1. Li5O4Tl (P2/m, no. 10): DFT (PBEsol) mean atomic volume 9.7 Å3/atom; vs experimental value: Li5O4Tl (P42/nmc): volume = 10.34 Å³/atom (diffraction)
2. O5SSbScZn2 (P1, no. 1): r2SCAN meta-GGA theoretical density 5.460 g cm⁻³, nearest-neighbor distance averaged over all atoms 2.022 Å, cell length a 5.290 Å, cell parameter along the b axis 5.488 Å, c 5.603 Å, mean O–neighbor distance (3 nearest neighbors) 2.044 Å